With DFT-r2SCAN, we obtain for Ca4HfN4 in P-1 a cell volume per atom of 16.8 A^3/atom.
With r2SCANh, we obtain for MgFe₃Cr₈O₁₆ in P-4m2, no. 115 a cell volume per atom of 10.4 A^3/atom.
Calculations on Mg3CdS4 in Pmn21 with r2SCAN+rVV10 yield a cell volume per atom of 23.0 A^3/atom.
With DFT-r2SCAN, we obtain for Nb2Ru6B in Fm-3m a cell volume per atom of 13.7 A^3/atom.
With r2SCAN+rVV10, we obtain for HfTi₃N in Pmn2₁, no. 31 a cell volume per atom of 15.4 A^3/atom.
With DFT-r2SCAN, we obtain for TaAs₆O₁₂ in R-3, no. 148 a cell volume per atom of 15.2 A^3/atom.
With r2SCAN+U, we obtain for CaMg₆MnO₈ in P4/mmm, no. 123 a cell volume per atom of 10.2 A^3/atom.
Calculations on Nb₂CuAl₃ in R-3m, no. 166 with r2SCAN+rVV10 yield a cell volume per atom of 15.0 A^3/atom.
With r2SCAN+rVV10, we obtain for LiZr₂Sb₃ in P-4m2, no. 115 a cell volume per atom of 22.8 A^3/atom.
Calculations on InAsS₃ in Cmc2₁, no. 36 with HSE06+D3 yield a cell volume per atom of 20.7 A^3/atom.
With r2SCAN+rVV10, we obtain for Tl₂Cu₂ZrTe₄ in C2/m, no. 12 a cell volume per atom of 27.4 A^3/atom.
Calculations on rock-salt scandium mononitride in Fm-3m, no. 225 with DFT-r2SCAN yield a cell volume per atom of 11.4 A^3/atom. In experiments on it, the volume is 11.46 Å³/atom (diffraction).
Calculations on LiSmSn in P6₃mc, no. 186 with DFT-r2SCAN yield a cell volume per atom of 24.4 A^3/atom.
With r2SCANh, we obtain for CaFeOSe in Pnma, no. 62 a cell volume per atom of 18.9 A^3/atom.
Calculations on ordered NiIn₀.₂Al₀.₈ in P4/mmm, no. 123 with DFT-r2SCAN yield a cell volume per atom of 12.4 A^3/atom.
Calculations on Ra₂DyNbO₆ in Fm-3m, no. 225 with DFT-r2SCAN yield a cell volume per atom of 15.6 A^3/atom.
Calculations on Sr₂Sc₂Sn₂O in I4/mmm, no. 139 with DFT-r2SCAN yield a cell volume per atom of 25.3 A^3/atom.
With DFT-r2SCAN, we obtain for AgIn₃Sb₂Te₂ in P-4m2, no. 115 a cell volume per atom of 34.7 A^3/atom.
With r2SCAN+U, we obtain for Na4Cu3FeO8 in P-1 a cell volume per atom of 10.9 A^3/atom.
Calculations on CdAsP in Pna2₁, no. 33 with HSEsol yield a cell volume per atom of 24.5 A^3/atom.
With PBE0, we obtain for LiLa2TaO6 in P21/c a cell volume per atom of 12.9 A^3/atom.
Calculations on BaIrIn₆ in Immm, no. 71 with DFT-r2SCAN yield a cell volume per atom of 27.1 A^3/atom.
With DFT-r2SCAN, we obtain for KNbWO₆ in Ima2, no. 46 a cell volume per atom of 15.8 A^3/atom.
Calculations on NiPdSi₂ in Pmc2₁, no. 26 with r2SCAN+rVV10 yield a cell volume per atom of 13.2 A^3/atom.